formula; symmetry; system; measured; method; remark; volume [Å³ per atom]
AlGa3N2P2; Cm, monoclinic; -; -; r2SCAN; -; 15.3
CdPbSeTe; R3m, rhombohedral; -; -; LDA; -; 26.9
BiLa2K2Sb; Imm2, orthorhombic; m/n superlattice, m = 1, n = 1; -; PBEsol; -; 35.5
W3Nb; R-3m, rhombohedral; -; -; PET-OMat-S (machine-learned potential); -; 16.6
CuAu-ordered Ga2PAs; -; -; -; PET-OMat-S (machine-learned potential); -; 22.3
cubic SrTiO3; Pm-3m; -; volume 11.85 Å³/atom (diffraction); PBEsol; -; 11.8
CuAu-ordered Ga2SbAs; P-4m2, tetragonal; m/n superlattice, m = 1, n = 1; -; PET-OMAD-S (machine-learned potential); -; 25.5
Ni6MoCr; P21/m, monoclinic; m/n superlattice, m = 2, n = 2; -; AM05; "not the ground state; doubtful"; 10.8